Computed values

monoclinic indium orthovanadate (space group C2/m, #12) / r2SCAN / shear modulus: 41 GPa / Young's modulus: 113 GPa
Hf4N3 (space group R3m, #160) / r2SCAN / root-mean-square Fermi velocity: 2.50 10⁵ m/s / plasma frequency along a: 2.28 eV / plasma frequency along b: 2.28 eV / plasma frequency along c: 2.09 eV
Cu2InS3 (space group Cc, #9) / r2SCAN+rVV10 / density: 4.79 g/cm³ / energy above competing phases: -4 meV/atom / cohesive energy: 3.88 eV/atom / states at Fermi level: 0.47 per eV per atom
weberite lead pyroantimonate(031) slab (space group Ima2, #46) / r2SCAN (remark: may be polar) / surface energy: 0.9 J/m2
Sr2Pd3In (space group R-3m), (01-12) surface / r2SCAN / surface energy: 0.8 J/m2
LaNi2AsN (space group Cmcm, #63) / r2SCAN / density: 7.87 g/cm³ / energy above competing phases: -15 meV/atom / cohesive energy: 5.01 eV/atom / states at Fermi level: 0.70 per eV per atom
antifluorite dipotassium monoxide(211) slab / r2SCAN / surface energy: 0.4 J/m2
Ti3ZnN (space group Cmcm, #63) / isotropic Eliashberg theory in r2SCAN / superconducting temperature by isotropic Eliashberg theory in r2SCAN, with any correction for spin-orbit coupling: 0.3 K
Fe2Ga3Ge (space group Fd-3m, #227) / r2SCAN / density: 7.76 g/cm³ / energy above competing phases: 194 meV/atom / cohesive energy: 3.52 eV/atom
ordered Cd0.5Zn0.5GeP2 (space group I-4, #82) / TASK / calculated excess of the least direct gap over the band gap in TASK: 0.20 eV
Ca3YTi4O12 (space group Im-3m, #229) / r2SCAN+rVV10 / density: 4.32 g/cm³ / energy above competing phases: 107 meV/atom / cohesive energy: 6.69 eV/atom / states at Fermi level: 0.20 per eV per atom
Ag3PbF6(01-15) slab (space group R-3, #148) / r2SCAN (remark: perhaps lowered by a distortion) / surface energy: 0.3 J/m2
chalcopyrite-type zinc germanium diphosphide, temperature: 300 / PBEsol / lattice thermal conductivity in its best direction at 300 K by the Boltzmann equation in PBEsol: 40.74 W/(m K) / mean lattice thermal conductivity with one isotope of each element at 300 K by the Boltzmann equation in PBEsol: 44.85 W/(m K) / share of the heat-carrying phonons' scattering that is by four-phonon collisions at 300 K by the Boltzmann equation in PBEsol: 12.2 % / free path beyond which half of the heat is carried at 300 K by the Boltzmann equation in PBEsol: 442.6 nm / lattice thermal conductivity along a at 300 K by the Boltzmann equation in PBEsol: 40.57 W/(m K) / lattice thermal conductivity along b at 300 K by the Boltzmann equation in PBEsol: 40.57 W/(m K) [measured: thermal conductivity 35 W/(m K) (in the basal plane, 300 K)]
Nb2As4O11 (space group P-1) / r2SCAN / volume: 15 Å³/atom
MgSn3 (space group Pm-3m, #221) / r2SCAN / bulk modulus: 51 GPa
Ti5ON4 (space group Immm) / r2SCAN, from the optical spectrum / plasma energy of the free electrons: 7.23 eV
Ti(CO3)2 (space group Pa-3) / r2SCAN / volume: 12 Å³/atom
Bi6MoO12 (space group P21, #4) / r2SCANh / calculated least direct gap: 3.62 eV / calculated band gap with spin-orbit coupling: 3.15 eV / density: 8.22 g/cm³ / energy above competing phases: 22 meV/atom
Bi4InSe7 (space group P-3m1, #164) / r2SCAN+rVV10 / formation energy: -0.4 eV/atom
Tc2RuAl2B2 (space group Cmmm, #65), spin-orbit: if heavy / r2SCAN with the coupling to phonons / Sommerfeld coefficient γ in r2SCAN, with any correction for spin-orbit coupling: 5.58 mJ/(mol K²)
indium(II) telluride (space group P63/mmc, #194) / r2SCAN+rVV10 / shear modulus: 13 GPa / Young's modulus: 33 GPa
Sr2LaAgF8 (space group I4/mmm, #139) / Boltzmann equation in r2SCAN / share of the lattice thermal conductivity that is tunnelling between modes at 300 K by the Boltzmann equation in r2SCAN: 16.00 % / ratio of the best direction's lattice thermal conductivity to the worst's at 300 K by the Boltzmann equation in r2SCAN: 1.05 / lattice thermal conductivity in its worst direction at 300 K by the Boltzmann equation in r2SCAN: 2.43 W/(m K) / mean width of the phonons, as a share of their frequency, at 300 K by the Boltzmann equation in r2SCAN: 4.90 % / mean lattice thermal conductivity in r2SCAN at 300 K: 2.47 W/(m K)
ordered Mg0.2Hg0.8Te (space group I-4m2, #119), temperature: 300 / HSE06 / share of the heat-carrying phonons' scattering that is by four-phonon collisions at 300 K by the Boltzmann equation in HSE06: 36.4 % / free path beyond which half of the heat is carried at 300 K by the Boltzmann equation in HSE06: 46.2 nm
YThCo4B4 (space group P4/mmm, #123) / r2SCAN / volume: 12 Å³/atom